With DFT (PBEsol), we obtain for Ba3Li2ZnCd3Ga6 (C2) a volume of 23.3 Å³ per atom.
Calculations on SrIrSi<sub>3</sub> (Fmm2) with PET-MAD-S 1.6 (machine-learned potential) yield a volume of 18.3 Å³ per atom.
Calculations on Sc<sub>6</sub>NiPt<sub>3</sub>Cu<sub>6</sub> (P-6) with DFT (r2SCAN) yield a volume of 16.8 Å³ per atom.
Calculations on ordered TiCrAl<sub>0.5</sub>Ga<sub>5.5</sub> (Fmm2) with DFT (PBEsol) yield a volume of 14.8 Å³ per atom.
Calculations on ordered Ge<sub>0.5</sub>Si<sub>0.5</sub>O<sub>2</sub> (Cc) with MACE-MPA-0+D3(BJ) (machine-learned potential) yield a volume of 14.8 Å³ per atom.
With r2SCAN+D3(BJ), we obtain for CdZn3Se2Te2 (Cm) a volume of 26.7 Å³ per atom.
Calculations on Pd<sub>5</sub>CuGa<sub>6</sub> (Cmmm) with r2SCAN+D3(BJ) yield a volume of 14.1 Å³ per atom.
With r2SCAN+D3(BJ), we obtain for AcSbOSe2 (P4/nmm) a volume of 25.0 Å³ per atom.
With PET-OMat-S (machine-learned potential), we obtain for Pd<sub>2</sub>Zn<sub>3</sub>Al<sub>2</sub> (C2/m) a volume of 14.6 Å³ per atom.
With PET-OMat-S (machine-learned potential), we obtain for ordered CuAl<sub>0.5</sub>Ga<sub>0.5</sub>Br<sub>4</sub> (C2) a volume of 32.4 Å³ per atom.
Calculations on Fe<sub>2</sub>CuAl<sub>3</sub> (P4/mmm) with DFT (r2SCAN) (remark: doubtful) yield a volume of 12.6 Å³ per atom.
Calculations on NdRh2P2 (P4/nmm) with mBEEF (remark: doubtful: the cell isn't fully relaxed) yield a volume of 16.2 Å³ per atom.
With DFT (PBEsol), we obtain for Ga<sub>2</sub>NP (P1) (remark: doubtful: it relaxed to a cell whose proportions differ from the given one's by over 8%) a volume of 15.3 Å³ per atom.
With DFT (PBEsol), we obtain for YAgSeTe (C2/m) a volume of 26.1 Å³ per atom.
Calculations on LaRh<sub>2</sub>NiGa<sub>4</sub> (R-3m) with DFT (r2SCAN) yield a volume of 17.0 Å³ per atom.
Calculations on Sc<sub>4</sub>CTeS (Imma) with DFT (PBEsol) yield a volume of 21.5 Å³ per atom.
Calculations on Au6Cu5In (P2/m) with r2SCAN+rVV10 yield a volume of 15.1 Å³ per atom.
Calculations on HoSF (P4/nmm) with SevenNet-0 (machine-learned potential) yield a volume of 16.2 Å³ per atom. In experiments on it, the volume is 16.11 Å³/atom (diffraction).
With DFT (PBEsol), we obtain for Ba<sub>2</sub>Pt<sub>2</sub>InPbGe<sub>4</sub> (P4mm) a volume of 23.3 Å³ per atom.
Calculations on AlIn3PAsSb2 (Amm2) with hybrid DFT (HSE06) yield a volume of 29.3 Å³ per atom.
With SevenNet-l3i5 (machine-learned potential), we obtain for Ti<sub>6</sub>NO (P-31c) a volume of 13.9 Å³ per atom.
Calculations on In<sub>2</sub>GaNSb<sub>2</sub> (P3m1) with MACE-MPA-0 (machine-learned potential) yield a volume of 26.7 Å³ per atom.
Calculations on Nb4NiCu3 (Pmm2) with DFT (PBEsol) yield a volume of 14.6 Å³ per atom.
Calculations on digallium pentatelluride (Ga<sub>2</sub>Te<sub>5</sub>) (P-1) with PET-OMAD-S+D3(BJ) (machine-learned potential) yield a volume of 28.1 Å³ per atom.
With PET-OMat-S (machine-learned potential), we obtain for AgAl3As2Te2 (P-4m2) a volume of 27.3 Å³ per atom.
With hybrid DFT (HSE06), we obtain for CsRbAgP (Ama2) a volume of 33.9 Å³ per atom.
Calculations on gadolinium cuprate (Gd<sub>2</sub>CuO<sub>4</sub>) (I4/mmm) with DFT (PBEsol) yield a volume of 12.5 Å³ per atom. In experiments on Gd2CuO4 (I4/mmm), the volume is 12.85 Å³/atom (diffraction).
With MACE-MPA-0 (machine-learned potential), we obtain for Mg<sub>2</sub>LaZn<sub>2</sub>Sn<sub>2</sub> (R-3m) a volume of 23.0 Å³ per atom.
Calculations on NdTeCl (P4/nmm) with SCAN+rVV10 yield a volume of 26.9 Å³ per atom.
With DFT (PBEsol), we obtain for half-Heusler TiRhSb (F-43m) a volume of 18.6 Å³ per atom.
With MACE-MPA-0 (machine-learned potential), we obtain for BaIrNiAs<sub>2</sub> (I-4m2) a volume of 21.5 Å³ per atom.
With mBEEF, we obtain for vanadium monoxide (VO) (P4/nmm) a volume of 8.8 Å³ per atom. Experimentally, VO (Fm-3m) has a volume of 8.74 Å³/atom (diffraction).